Calculated properties

In experiments on ZnTe (F-43m), the thermal conductivity is 0.18 W/(cm K) (300 K, lattice part).
Q: What does Boltzmann equation in PET-MAD, on a structure that the potential relaxed and DFT didn't give for ZnTe (F-43m) (temperature: 300)?
A: The relative coherence contribution to the lattice thermal conductivity at 300 K (BTE, machine-learned potential) is 0.98 %, the fractional four-phonon scattering rate Γ4/Γ_tot of heat-carrying phonons at 300 K from the Boltzmann transport equation (BTE) using an ML interatomic potential is 23.9 %, the mean free path above which phonons carry half of the heat at 300 K (Boltzmann transport, machine-learned potential) is 763.2 nm, the lattice thermal conductivity κa at 300 K (Boltzmann transport, ML potential) is 28.24 W/m-K, the lattice thermal conductivity along the b axis at 300 K from the Boltzmann transport equation with a machine-learning potential is 28.24 W/m-K and the MLIP-based BTE lattice thermal conductivity along c at 300 K is 28.24 W/m-K.

Task: estimate the Boltzmann equation in PET-OMat, on a structure that the potential relaxed and DFT didn't result for K2Ni3Ge5O14 (P-1) (temperature: 300).
Answer: relative coherence contribution to the lattice thermal conductivity at 300 K (BTE, machine-learned potential) 35.38 %, fractional four-phonon scattering rate Γ4/Γ_tot of heat-carrying phonons at 300 K from the Boltzmann transport equation (BTE) using an ML interatomic potential 11.7 %, mean free path above which phonons carry half of the heat at 300 K (Boltzmann transport, machine-learned potential) 4.4 nm, lattice thermal conductivity κa at 300 K (Boltzmann transport, ML potential) 1.32 W/m-K, lattice thermal conductivity along the b axis at 300 K from the Boltzmann transport equation with a machine-learning potential 1.29 W/m-K and MLIP-based BTE lattice thermal conductivity along c at 300 K 1.42 W/m-K

Task: estimate the Boltzmann equation in PET-MAD, on a structure that the potential relaxed and DFT didn't result for CaTe (Fm-3m) (temperature: 300).
Answer: relative coherence contribution to the lattice thermal conductivity at 300 K (BTE, machine-learned potential) 0.71 %, fractional four-phonon scattering rate Γ4/Γ_tot of heat-carrying phonons at 300 K from the Boltzmann transport equation (BTE) using an ML interatomic potential 11.5 %, mean free path above which phonons carry half of the heat at 300 K (Boltzmann transport, machine-learned potential) 30.2 nm, lattice thermal conductivity κa at 300 K (Boltzmann transport, ML potential) 8.36 W/m-K, lattice thermal conductivity along the b axis at 300 K from the Boltzmann transport equation with a machine-learning potential 8.36 W/m-K and MLIP-based BTE lattice thermal conductivity along c at 300 K 8.36 W/m-K

Task: estimate the Boltzmann equation in PET-MAD, on a structure that the potential relaxed and DFT didn't result for CaSi2O5 (Pbam) (temperature: 300).
Answer: relative coherence contribution to the lattice thermal conductivity at 300 K (BTE, machine-learned potential) 5.57 %, fractional four-phonon scattering rate Γ4/Γ_tot of heat-carrying phonons at 300 K from the Boltzmann transport equation (BTE) using an ML interatomic potential 2.2 %, mean free path above which phonons carry half of the heat at 300 K (Boltzmann transport, machine-learned potential) 42.1 nm, lattice thermal conductivity κa at 300 K (Boltzmann transport, ML potential) 12.08 W/m-K, lattice thermal conductivity along the b axis at 300 K from the Boltzmann transport equation with a machine-learning potential 14.83 W/m-K and MLIP-based BTE lattice thermal conductivity along c at 300 K 14.31 W/m-K

Task: estimate the Boltzmann equation in PET-MAD, on a structure that the potential relaxed and DFT didn't result for ordered CdSnAs1.5P0.5 (C2) (temperature: 300).
Answer: relative coherence contribution to the lattice thermal conductivity at 300 K (BTE, machine-learned potential) 0.69 %, fractional four-phonon scattering rate Γ4/Γ_tot of heat-carrying phonons at 300 K from the Boltzmann transport equation (BTE) using an ML interatomic potential 15.0 %, mean free path above which phonons carry half of the heat at 300 K (Boltzmann transport, machine-learned potential) 337.9 nm, lattice thermal conductivity κa at 300 K (Boltzmann transport, ML potential) 11.13 W/m-K, lattice thermal conductivity along the b axis at 300 K from the Boltzmann transport equation with a machine-learning potential 10.33 W/m-K and MLIP-based BTE lattice thermal conductivity along c at 300 K 9.79 W/m-K

Measurements on LuVO4 (I41/amd) find a thermal conductivity of 7.5 W/(m K) (single crystal, along a, undoped, approximate literature average) and a thermal conductivity of 8 W/(m K) (single crystal, along c, undoped, approximate literature average).
Task: estimate the Boltzmann equation in PET-MAD, on a structure that the potential relaxed and DFT didn't result for zircon LuVO4 (temperature: 300).
Answer: relative coherence contribution to the lattice thermal conductivity at 300 K (BTE, machine-learned potential) 6.00 %, fractional four-phonon scattering rate Γ4/Γ_tot of heat-carrying phonons at 300 K from the Boltzmann transport equation (BTE) using an ML interatomic potential 8.0 %, mean free path above which phonons carry half of the heat at 300 K (Boltzmann transport, machine-learned potential) 25.0 nm, lattice thermal conductivity κa at 300 K (Boltzmann transport, ML potential) 5.62 W/m-K, lattice thermal conductivity along the b axis at 300 K from the Boltzmann transport equation with a machine-learning potential 5.62 W/m-K and MLIP-based BTE lattice thermal conductivity along c at 300 K 8.50 W/m-K

In experiments on Ca3Al2Si3O12 (Ia-3d), the thermal conductivity is 5.31 W/(m K) (grossularite, polycrystal, 293 K, natural aggregate, density 3.49 g/cm3) and the thermal conductivity is 5.4 W/(m K) (grossular garnet, 298 K, average of literature measurements, mostly 20-35 C).
Task: estimate the Boltzmann equation in PET-MAD, on a structure that the potential relaxed and DFT didn't result for Ca3Al2Si3O12 (Ia-3d) (temperature: 300).
Answer: relative coherence contribution to the lattice thermal conductivity at 300 K (BTE, machine-learned potential) 12.96 %, fractional four-phonon scattering rate Γ4/Γ_tot of heat-carrying phonons at 300 K from the Boltzmann transport equation (BTE) using an ML interatomic potential 3.3 %, mean free path above which phonons carry half of the heat at 300 K (Boltzmann transport, machine-learned potential) 65.3 nm, lattice thermal conductivity κa at 300 K (Boltzmann transport, ML potential) 10.05 W/m-K, lattice thermal conductivity along the b axis at 300 K from the Boltzmann transport equation with a machine-learning potential 10.05 W/m-K and MLIP-based BTE lattice thermal conductivity along c at 300 K 10.05 W/m-K

Q: What does Boltzmann equation in PET-MAD, on a structure that the potential relaxed and DFT didn't give for ordered CdGeAs0.5P1.5 (C2) (temperature: 300)?
A: The relative coherence contribution to the lattice thermal conductivity at 300 K (BTE, machine-learned potential) is 0.54 %, the fractional four-phonon scattering rate Γ4/Γ_tot of heat-carrying phonons at 300 K from the Boltzmann transport equation (BTE) using an ML interatomic potential is 12.2 %, the mean free path above which phonons carry half of the heat at 300 K (Boltzmann transport, machine-learned potential) is 244.1 nm, the lattice thermal conductivity κa at 300 K (Boltzmann transport, ML potential) is 9.75 W/m-K, the lattice thermal conductivity along the b axis at 300 K from the Boltzmann transport equation with a machine-learning potential is 9.48 W/m-K and the MLIP-based BTE lattice thermal conductivity along c at 300 K is 10.15 W/m-K.

Q: What does Boltzmann equation in PET-MAD, on a structure that the potential relaxed and DFT didn't give for AgIn2AsS2 (I-4m2) (temperature: 300)?
A: The relative coherence contribution to the lattice thermal conductivity at 300 K (BTE, machine-learned potential) is 10.27 %, the fractional four-phonon scattering rate Γ4/Γ_tot of heat-carrying phonons at 300 K from the Boltzmann transport equation (BTE) using an ML interatomic potential is 36.8 %, the mean free path above which phonons carry half of the heat at 300 K (Boltzmann transport, machine-learned potential) is 7.8 nm, the lattice thermal conductivity κa at 300 K (Boltzmann transport, ML potential) is 1.29 W/m-K, the lattice thermal conductivity along the b axis at 300 K from the Boltzmann transport equation with a machine-learning potential is 1.29 W/m-K and the MLIP-based BTE lattice thermal conductivity along c at 300 K is 0.49 W/m-K.

Task: estimate the Boltzmann equation in PET-OMAD, on a structure that the potential relaxed and DFT didn't result for AgPtO2 (P2/m) (temperature: 300).
Answer: relative coherence contribution to the lattice thermal conductivity at 300 K (BTE, machine-learned potential) 2.16 %, fractional four-phonon scattering rate Γ4/Γ_tot of heat-carrying phonons at 300 K from the Boltzmann transport equation (BTE) using an ML interatomic potential 15.4 %, mean free path above which phonons carry half of the heat at 300 K (Boltzmann transport, machine-learned potential) 13.2 nm, lattice thermal conductivity κa at 300 K (Boltzmann transport, ML potential) 2.89 W/m-K, lattice thermal conductivity along the b axis at 300 K from the Boltzmann transport equation with a machine-learning potential 12.89 W/m-K and MLIP-based BTE lattice thermal conductivity along c at 300 K 6.20 W/m-K

Task: estimate the Boltzmann equation in PET-MAD, on a structure that the potential relaxed and DFT didn't result for Ba2ZnGe2O7 (P-42_1m) (temperature: 300).
Answer: relative coherence contribution to the lattice thermal conductivity at 300 K (BTE, machine-learned potential) 13.61 %, fractional four-phonon scattering rate Γ4/Γ_tot of heat-carrying phonons at 300 K from the Boltzmann transport equation (BTE) using an ML interatomic potential 7.5 %, mean free path above which phonons carry half of the heat at 300 K (Boltzmann transport, machine-learned potential) 41.2 nm, lattice thermal conductivity κa at 300 K (Boltzmann transport, ML potential) 2.33 W/m-K, lattice thermal conductivity along the b axis at 300 K from the Boltzmann transport equation with a machine-learning potential 2.33 W/m-K and MLIP-based BTE lattice thermal conductivity along c at 300 K 2.04 W/m-K

Experiment gives InSe (γ, R3m) a thermal conductivity of 10.42 W/(m K) (in the basal plane) and a thermal conductivity of 1.74 W/(m K) (along c).
Task: estimate the Boltzmann equation in PET-MAD, on a structure that the potential relaxed and DFT didn't result for beta-InSe (temperature: 300).
Answer: relative coherence contribution to the lattice thermal conductivity at 300 K (BTE, machine-learned potential) 0.00 %, fractional four-phonon scattering rate Γ4/Γ_tot of heat-carrying phonons at 300 K from the Boltzmann transport equation (BTE) using an ML interatomic potential 13.0 %, mean free path above which phonons carry half of the heat at 300 K (Boltzmann transport, machine-learned potential) 96.3 nm, lattice thermal conductivity κa at 300 K (Boltzmann transport, ML potential) 13.52 W/m-K, lattice thermal conductivity along the b axis at 300 K from the Boltzmann transport equation with a machine-learning potential 13.52 W/m-K and MLIP-based BTE lattice thermal conductivity along c at 300 K 1.13 W/m-K

In experiments on CrSi2 (P6222), the thermal conductivity is 10.5 W/(m K) (single crystal, in the basal plane, 300 K, less the electrons' part) and the thermal conductivity is 14.5 W/(m K) (single crystal, along c, 300 K, less the electrons' part).
Task: estimate the Boltzmann equation in PET-MAD, on a structure that the potential relaxed and DFT didn't result for C40 CrSi2 (P6_222) (temperature: 300).
Answer: relative coherence contribution to the lattice thermal conductivity at 300 K (BTE, machine-learned potential) 2.14 %, fractional four-phonon scattering rate Γ4/Γ_tot of heat-carrying phonons at 300 K from the Boltzmann transport equation (BTE) using an ML interatomic potential 6.4 %, mean free path above which phonons carry half of the heat at 300 K (Boltzmann transport, machine-learned potential) 29.7 nm, lattice thermal conductivity κa at 300 K (Boltzmann transport, ML potential) 16.27 W/m-K, lattice thermal conductivity along the b axis at 300 K from the Boltzmann transport equation with a machine-learning potential 16.27 W/m-K and MLIP-based BTE lattice thermal conductivity along c at 300 K 24.88 W/m-K

Task: estimate the Boltzmann equation in PET-OMat, on a structure that the potential relaxed and DFT didn't result for Ni3TeO6 (Ia-3) (temperature: 300).
Answer: relative coherence contribution to the lattice thermal conductivity at 300 K (BTE, machine-learned potential) 13.94 %, fractional four-phonon scattering rate Γ4/Γ_tot of heat-carrying phonons at 300 K from the Boltzmann transport equation (BTE) using an ML interatomic potential 6.3 %, mean free path above which phonons carry half of the heat at 300 K (Boltzmann transport, machine-learned potential) 63.7 nm, lattice thermal conductivity κa at 300 K (Boltzmann transport, ML potential) 5.40 W/m-K, lattice thermal conductivity along the b axis at 300 K from the Boltzmann transport equation with a machine-learning potential 5.40 W/m-K and MLIP-based BTE lattice thermal conductivity along c at 300 K 5.40 W/m-K

Task: estimate the Boltzmann equation in PET-OMat, on a structure that the potential relaxed and DFT didn't result for MgCr2O4 (Fd-3m) (temperature: 300).
Answer: relative coherence contribution to the lattice thermal conductivity at 300 K (BTE, machine-learned potential) 1.00 %, fractional four-phonon scattering rate Γ4/Γ_tot of heat-carrying phonons at 300 K from the Boltzmann transport equation (BTE) using an ML interatomic potential 2.0 %, mean free path above which phonons carry half of the heat at 300 K (Boltzmann transport, machine-learned potential) 172.6 nm, lattice thermal conductivity κa at 300 K (Boltzmann transport, ML potential) 51.43 W/m-K, lattice thermal conductivity along the b axis at 300 K from the Boltzmann transport equation with a machine-learning potential 51.43 W/m-K and MLIP-based BTE lattice thermal conductivity along c at 300 K 51.43 W/m-K

Q: What does Boltzmann equation in PET-MAD, on a structure that the potential relaxed and DFT didn't give for ThHf2N4 (Cmcm) (temperature: 300)?
A: The relative coherence contribution to the lattice thermal conductivity at 300 K (BTE, machine-learned potential) is 5.77 %, the fractional four-phonon scattering rate Γ4/Γ_tot of heat-carrying phonons at 300 K from the Boltzmann transport equation (BTE) using an ML interatomic potential is 11.2 %, the mean free path above which phonons carry half of the heat at 300 K (Boltzmann transport, machine-learned potential) is 22.0 nm, the lattice thermal conductivity κa at 300 K (Boltzmann transport, ML potential) is 9.71 W/m-K, the lattice thermal conductivity along the b axis at 300 K from the Boltzmann transport equation with a machine-learning potential is 6.85 W/m-K and the MLIP-based BTE lattice thermal conductivity along c at 300 K is 5.91 W/m-K.

Q: What does Boltzmann equation in PET-MAD, on a structure that the potential relaxed and DFT didn't give for BeS (F-43m) (temperature: 300)?
A: The relative coherence contribution to the lattice thermal conductivity at 300 K (BTE, machine-learned potential) is 0.62 %, the fractional four-phonon scattering rate Γ4/Γ_tot of heat-carrying phonons at 300 K from the Boltzmann transport equation (BTE) using an ML interatomic potential is 5.6 %, the mean free path above which phonons carry half of the heat at 300 K (Boltzmann transport, machine-learned potential) is 205.3 nm, the lattice thermal conductivity κa at 300 K (Boltzmann transport, ML potential) is 164.04 W/m-K, the lattice thermal conductivity along the b axis at 300 K from the Boltzmann transport equation with a machine-learning potential is 164.04 W/m-K and the MLIP-based BTE lattice thermal conductivity along c at 300 K is 164.04 W/m-K.

Task: estimate the Boltzmann equation in PET-MAD, on a structure that the potential relaxed and DFT didn't result for In2Se2S (Cc) (temperature: 300).
Answer: relative coherence contribution to the lattice thermal conductivity at 300 K (BTE, machine-learned potential) 2.40 %, fractional four-phonon scattering rate Γ4/Γ_tot of heat-carrying phonons at 300 K from the Boltzmann transport equation (BTE) using an ML interatomic potential 12.8 %, mean free path above which phonons carry half of the heat at 300 K (Boltzmann transport, machine-learned potential) 50.1 nm, lattice thermal conductivity κa at 300 K (Boltzmann transport, ML potential) 3.07 W/m-K, lattice thermal conductivity along the b axis at 300 K from the Boltzmann transport equation with a machine-learning potential 2.18 W/m-K and MLIP-based BTE lattice thermal conductivity along c at 300 K 3.21 W/m-K